DFT results

crystal & space group & system & method & remark & result & experimental value \\
\hline
SrYZn$_{2}$Ga$_{2}$ & P$\bar{3}$m1 & - & GGA-PBEsol & - & K$_{0}$ 57 GPa & - \\
BaFeO3 & Pm-3m & -2.25% biaxial strain in the (001) plane, other dimensions held & HSE & - & magnetic moment per atom 0.80 μ_B/atom & unstrained BaFeO3 (cubic perovskite, Pm-3m): saturation moment per atom 0.7 μB (powder, in a saturating field, magnetisation) \\
TaTi$_{3}$Si$_{2}$Ge$_{2}$ & Pm & - & GGA-PBEsol & - & electrical resistivity at 300 K 31.9 uOhm cm & - \\
ordered GaAs$_{0.5}$Sb$_{0.5}$ & P$\bar{4}$m2 & biaxially strained by +2.25% in the (001) plane & r²SCAN & - & atomic volume 26.3 Å³ per atom & - \\
rock salt InSe & Fm$\bar{3}$m & uniaxial [001] strain of +1% & HSE & - & lowest zone-center optical phonon frequency (negative if imaginary) 72.03 cm⁻¹ & - \\
AlB$_{2}$P$_{3}$ & P3m1 & - & HSE & - & atomic volume 14.3 Å³ per atom & - \\
Ca$_{2}$SnO$_{4}$ & Pbam & at a pressure of 6 GPa & r²SCAN & - & longest Ca bond length in the first coordination shell 2.729 angstrom; change in cell volume -4.078 % & - \\
AuInTe$_{2}$ & I$\bar{4}$2d & using the AgInTe$_{2}$ cell parameters & GGA-PBEsol & - & calculated energy band gap 0.00 eV & - \\
LaCuAuGe2 & I-4m2 & - & r²SCAN & - & density of states within about 0.2 eV of the Fermi energy 0.260 states/eV per atom; Drude ħω_p (rms average over x, y and z) 4.570 eV; intraband plasma frequency ω$_{p}$ (E ∥ ab) 4.631 eV; c-axis Drude plasma frequency 4.445 eV; direction-averaged resistivity scaling figure of merit (ρ$_{0λ}$) 18.52 10⁻¹⁶ Ω m²; basal-plane ρλ 19.13 10⁻¹⁶ Ω m² & - \\
As$_{2}$S$_{2}$Se & R3m & - & rev-vdW-DF2 & without LO-TO splitting & maximum zone-center phonon frequency (no LO-TO splitting) 303 cm⁻¹ & - \\
AuAlSe2 & P2/c & - & SevenNet-0 (machine-learned potential) & - & E$_{f}$ -0.53 eV per atom & - \\
Al$_{2}$Si$_{2}$O$_{7}$ & C2/m & using the Sc$_{2}$Si$_{2}$O$_{7}$ cell parameters & r²SCAN & - & calculated energy band gap 4.36 eV & - \\
AlTaO4 & Cmmm & - & HSE & - & density ρ 7.309 g/cc; mean NN distance 1.941 angstrom; lattice parameter along the a axis 6.369 angstrom; length of lattice vector b 6.498 angstrom; c lattice constant 2.985 angstrom; mean Al-site bond distance (CN = 6) 1.935 angstrom & AlTaO4 (alumotantite, Pbcn): density 7.47 g/cm³ \\
Al$_{2}$Se$_{5}$ & C2/m & uniaxial [010] strain of -1% & optB88-vdW & - & elastic strain energy 0.710 meV per atom; σ$_{uniaxial}$ (tensile > 0) -0.854 GPa & - \\
Mg2ScPt3 & P4/mmm & - & r²SCAN & - & density of states within about 0.2 eV of the Fermi energy 0.284 states/eV per atom & - \\
2H-SnS$_{2}$ & P$\bar{3}$m1 & uniaxial [1$\bar{1}$00] strain of -1% & rev-vdW-DF2 & without LO-TO splitting & maximum zone-center phonon frequency (no LO-TO splitting) 330 cm⁻¹ & unstrained SnS2 (P-3m1): highest zone-centre phonon 339 cm⁻¹ (single crystal, room-temperature far-infrared reflectivity) \\
CaCu2O3 & Cmmm & - & HSE & - & atomic volume 12.0 Å³ per atom & - \\
PdRhIn$_{2}$ & Fm$\bar{3}$m & - & r²SCAN & - & elastic stiffness coefficient c$_{44}$ 71.17 GPa; Hill-averaged Poisson ratio 0.411 & - \\
Ti3Sb & Pm-3m & - & rev-vdW-DF2 & - & density of states within about 0.2 eV of the Fermi energy 1.511 states/eV per atom; average electron speed at the Fermi level 2.165 10⁵ m/s & - \\
ScNbO$_{4}$ & P2$_{1}$/c & - & r²SCAN & without LO-TO splitting & maximum zone-center phonon frequency (no LO-TO splitting) 835 cm⁻¹ & - \\
Mg2MoPt3 & P4/mmm & - & MACE-MPA-0 (machine-learned potential) & - & atomic volume 15.6 Å³ per atom & - \\
ordered Ga$_{0.25}$Al$_{0.75}$As & P$\bar{4}$3m & - & SCAN+rVV10 & - & atomic volume 22.7 Å³ per atom & - \\
Ni2CuIn & I4/mmm & - & HSE12 & - & atomic volume 13.0 Å³ per atom & - \\
BiSbS$_{2}$F$_{2}$ & Pmn2$_{1}$ & - & rVV10 & without LO-TO splitting & maximum zone-center phonon frequency (no LO-TO splitting) 322 cm⁻¹ & - \\